Computed values

InRaO₆I in P312 by r2SCAN (remark: doubtful) → hole effective mass (harmonic mean over directions) 2.845 m_e
Pb2HfTiSe6 in P-1 by PBEsol → average volume per atom 25.4 A^3/atom
AgPtZr₄ in P4/mmm by MACE-MPA-0 (machine-learned potential) → average volume per atom 20.6 A^3/atom
W₂Pd₂TiHf in Imm2, under uniaxial strain of +2.25% in the [010] direction by r2SCAN → a-axis length 5.035 angstrom, cell length b 5.322 angstrom, cell parameter along the c axis 7.701 angstrom, volumetric mass density 12.98 g/cm³, average nearest-neighbor distance 2.699 angstrom, smallest first-neighbour distance of hafnium 3.024 angstrom
barium thiosilicate in P2₁/m by PBEsol → θD from elastic constants 241.4 K
MgCdSnS3 in P3m1, +1% biaxial strain in the (11-20) plane, other dimensions held by PBEsol → calculated min. direct gap 1.116 eV
Ca₃BaTe₄ in P4/mmm by HSE06 → calculated min. direct gap 2.224 eV
C15 LaCo2 in Fd-3m by PBEsol → average volume per atom 15.2 A^3/atom
Cu2ZnSnS4 in I-4, +3% uniaxial strain along [001] by SevenNet-l3i5 (machine-learned potential) → lowest q = 0 optical phonon frequency ν_opt (minus sign if imaginary) 70.46 cm⁻¹
PbSnSi in Imm2 by LDA → θD from elastic constants 215.3 K
CdZr₂Mg₂ in I4/mmm by r2SCAN+rVV10+SOC → average volume per atom 21.7 A^3/atom
Hg₄MgSTe₄ in I4̄m2, (001) in-plane biaxial strain of -1.5% by MACE-MPA-0 (machine-learned potential) (remark: without LO-TO splitting) → highest Γ-point phonon frequency 246 cm⁻¹
LiRh₂Zr in P4/mmm by r2SCAN → volumetric mass density 8.441 g/cm³, average nearest-neighbor distance 2.703 angstrom, a-axis length 4.165 angstrom, cell parameter along the c axis 3.446 angstrom, mean distance between the lithium site and the 12 closest atoms 2.784 angstrom
Mo₅Sc in Cmmm by HSE06 → bulk modulus B0 223 GPa
Z-phase TaCrN in P4/nmm, -1.5% biaxial strain in the (001) plane by r2SCAN → lowest q = 0 optical phonon frequency ν_opt (minus sign if imaginary) 113.6 cm⁻¹
Al₃ScO₆ in P6̄m2 by r2SCAN → electron band mass 0.67 m_e
TaZr2CN2 in Imm2 by PBEsol → formation energy -1.43 eV/atom
In₂GaAs₂Bi in Cm by AM05 (remark: doubtful: it includes the strain energy of another functional's geometry) → formation energy -0.11 eV/atom
Nb₂TaSi₆ in C222 by LDA → N(E) within ~0.2 eV of EF 0.372 states/eV per atom
GeAsSe in Pnna, +1.5% uniaxial strain along [010] by RS-DDH → calculated bandgap 2.13 eV
ZnLiPSe₄ in I4̄ by r2SCAN0 → calculated min. direct gap 4.023 eV
TiSiC2 in R3m, -1% uniaxial strain along [0001] by rSCAN → strain-induced change in total energy 1.356 meV atom⁻¹, σ_uniaxial (tensile > 0) -3.550 GPa
ZnSc₂BaSe₅ in I4/mcm by PBEsol → Hill shear modulus 27.13 GPa, VRH Young's modulus 71.30 GPa, c11 87.79 GPa, c12 57.10 GPa, c13 38.89 GPa, c33 132.6 GPa
Pt₄Nb in I4/m by r2SCAN → lowest q = 0 optical phonon frequency ν_opt (minus sign if imaginary) 97.21 cm⁻¹
W₂InCsO₈ in P3̄m1, biaxially strained by -3% in the (101̄0) plane, cell otherwise fixed by PBEsol → lowest q = 0 optical phonon frequency ν_opt (minus sign if imaginary) -69.56 cm⁻¹, relative permittivity εr (electronic contribution, averaged over directions) 2.962, n_avg (long-wavelength limit, mean over directions) 1.721
Ag3AsO4 in R3c, on the lattice of Ag3PO4 by HSE06 → calculated min. direct gap 1.560 eV [observed: unstrained Ag3AsO4 (P-43n): band gap 1.6 eV (powder)]
PdPtSi in F4̄3m by MACE-MPA-0 (machine-learned potential) → Hill shear modulus 48.81 GPa, VRH Young's modulus 133.3 GPa, c11 234.2 GPa, c12 130.7 GPa, c44 46.96 GPa, VRH Poisson's ratio 0.365
GaZnRhIr in F4̄3m by optB86b-vdW → average volume per atom 13.6 A^3/atom
Ni₂RhTi₃ in P4/mmm by PBEsol → bulk modulus B0 186 GPa
GaAlIn₂S₄ in P1, keeping the In₂AlGaSe₄ lattice by PET-OMat-S (machine-learned potential) → lowest q = 0 optical phonon frequency ν_opt (minus sign if imaginary) 23.67 cm⁻¹
Al₃In₂As₃P₂ in Imm2, external pressure of 4 GPa by HSE06 → calculated min. direct gap 1.908 eV
Al₂MoNaF₆ in Fm3̄m, keeping the NaMoTl₂F₆ lattice by r2SCAN+rVV10 → maximum site-projected spin moment 1.952 μB